DFT-r2SCAN gives Ni3Ga3Ge2 (R3m, #160) a compression modulus of 129 GPa.
r2SCAN+rVV10 gives GdO (P63/mmc, #194) a compression modulus of 146 GPa.
r2SCAN+D4 gives UVO3(AsO4)(SeO4) (P-1) a compression modulus of 18 GPa.
r2SCAN+rVV10 predicts that PtSb2(PO4)2(P2O7)2 (R-3) has a compression modulus of 63 GPa.
DFT-r2SCAN gives Ba2LaCu3O7 (Pmmm, #47) a compression modulus of 125 GPa.
DFT-r2SCAN gives MgCr3N4 (Pm-3m) a compression modulus of 251 GPa.
DFT-r2SCAN gives WMoO6 (R3, #146) a compression modulus of 37 GPa.
r2SCAN+rVV10 gives PtInSn (F-43m, #216) a compression modulus of 114 GPa.
DFT-r2SCAN predicts that Ti13S24 (P-1, #2) has a compression modulus of 46 GPa.
DFT-r2SCAN gives GaAl2As3 (Cc, #9) a compression modulus of 75 GPa.
DFT-r2SCAN gives PdZr8As4Te8 (R-3m, #166) a compression modulus of 59 GPa.
r2SCAN+rVV10 predicts that BiNi5S4 (P4/mmm, #123) has a compression modulus of 125 GPa.
DFT-r2SCAN predicts that Sr2Mg3AgAs4 (P3m1, #156) has a compression modulus of 53 GPa.
DFT-r2SCAN predicts that In2WN4 (R-3, #148) has a compression modulus of 129 GPa.
r2SCAN+U predicts that SrMg6Al6Ti2O20 (R-3, #148) has a compression modulus of 176 GPa.
r2SCAN+rVV10 predicts that KBaGaC6 (P-3m1, #164) has a compression modulus of 74 GPa.
DFT-r2SCAN predicts that Ag3Ge5As4P2 (I-42m, #121) has a compression modulus of 66 GPa.
r2SCAN+rVV10 gives InGa3S5 (P1) a compression modulus of 28 GPa.
DFT-r2SCAN gives Na3Ga3Sb4O12 (I-43d, #220) a compression modulus of 41 GPa.
DFT-r2SCAN predicts that Pd12Cu6Al (R-3, #148) has a compression modulus of 177 GPa.
DFT-r2SCAN predicts that Ag2BeSiS4 (I-4, #82) has a compression modulus of 74 GPa.
DFT-r2SCAN predicts that Ba8O7(O2) (I4/mmm, #139) has a compression modulus of 74 GPa.
r2SCAN+rVV10 gives RbLa4Sb2AsTe2 (R3m, #160) a compression modulus of 44 GPa.
Measurements on TiSb2 (CuAl2-type, I4/mcm) find a bulk modulus of 91 GPa (resonant ultrasound spectroscopy). DFT-PBEsol gives TiSb2 (C2/m, #12) a compression modulus of 85 GPa.
DFT-r2SCAN predicts that BaBeO2 (Cmce, #64) has a compression modulus of 107 GPa.
DFT-r2SCAN gives Ta3Ga2N (P4132, #213) a compression modulus of 228 GPa.
DFT-r2SCAN predicts that ThHfMoRe3 (P63mc) (no spin) has a compression modulus of 209 GPa.
DFT-r2SCAN predicts that CsPt2Sn (P63/mmc, #194) has a compression modulus of 47 GPa.
DFT-r2SCAN gives SrMg3Pt2Ga2 (P3m1, #156) a compression modulus of 57 GPa.
DFT-r2SCAN predicts that PrGa2Al2 (I4/mmm) has a compression modulus of 81 GPa.
DFT-PBEsol predicts that BaZnSi (P-6m2, #187) has a compression modulus of 49 GPa.
DFT-r2SCAN gives Ce3BiGe4O16 (C2, #5) a compression modulus of 166 GPa.